First-principles data

Compound	Symmetry	Case	Theory	Remark	Cell volume per atom [A^3/atom]	experiment
ordered W1.5Mo0.5CSi	P3m1, No. 156	-	MS0	-	12.7	-
LaGaIn2O6	R-3, No. 148	-	DFT-PBEsol	-	14.3	-
Ag4OBrI	I4mm, No. 107	-	DFT-r2SCAN	-	21.6	-
rhombohedral graphite (C)	R-3m	-1.2% biaxial strain in the (0001) plane	DFT (LDA)	-	8.4	unstrained C (R-3m): volume 8.74 Å³/atom (diffraction)
Na2CuAs	Cmcm, No. 63	-	DFT-r2SCAN	-	20.7	-
RbMg4P2As	P4/mmm, No. 123	+2.4% [100] uniaxial strain	PBEsol+D3(BJ)	-	23.7	-
Ca2Ir	Fm-3m, No. 225	-	PET-OMAD-S (machine-learned potential)	-	25.8	-
LiPtGa2	Fm-3m, No. 225	-	r²SCAN+rVV10	-	14.1	volume 13.87 Å³/atom (diffraction)
hexagonal InFeO3	P63/mmc	at 6 GPa	DFT-r2SCAN	not the ground state	11.5	InFeO3 (P63/mmc) at ambient pressure: volume 11.67 Å³/atom (296 K, diffraction)
ordered Ta0.5Nb0.5Cr2	F-43m, No. 216	-	DFT-r2SCAN	-	13.7	-
chalcopyrite ZnGeSb2	I-42d, No. 122	(001)-plane biaxial strain: +3%	DFT-r2SCAN	-	29.3	-
ZrIr2Pt	P4/mmm, No. 123	-	DFT-PBEsol	-	15.4	-
PtCuAgSb	F-43m, No. 216	-	AM05	-	16.5	-
Hf2TiMnAl3	P6mm	-	r²SCAN+rVV10	doubtful	17.1	-
RbNa2H3	Immm, No. 71	-	DFT-PBEsol	-	18.0	-
In2B3As3Sb2	Imm2, No. 44	16 GPa	DFT-PBEsol	-	17.6	-
LaSc3	P-6m2, No. 187	-	DFT-PBEsol	-	26.2	-
Rb2BaThS4	P2/m, No. 10	-	DFT-r2SCAN	-	32.3	-
LaPd2PtAuAg	Cm, No. 8	-	r²SCAN+SOC	-	18.9	-
In2ZnZrN4	Pm, No. 6	-	DFT-PBEsol	-	14.5	-
ThCr2Si2-type SrCo2Si2	-	(001)-plane biaxial strain: +1%	DFT-PBEsol	-	16.0	-
MoI6	R-3, No. 148	8 GPa	vdW-DF3-opt2	-	28.4	-
LaTaO4	Cmc2_1, No. 36	-	DFT-PBEsol	-	13.5	volume 13.61 Å³/atom (diffraction)
SnSi5	P3m1, No. 156	(0001)-plane biaxial strain: -1.5%	optB88-vdW	-	22.3	-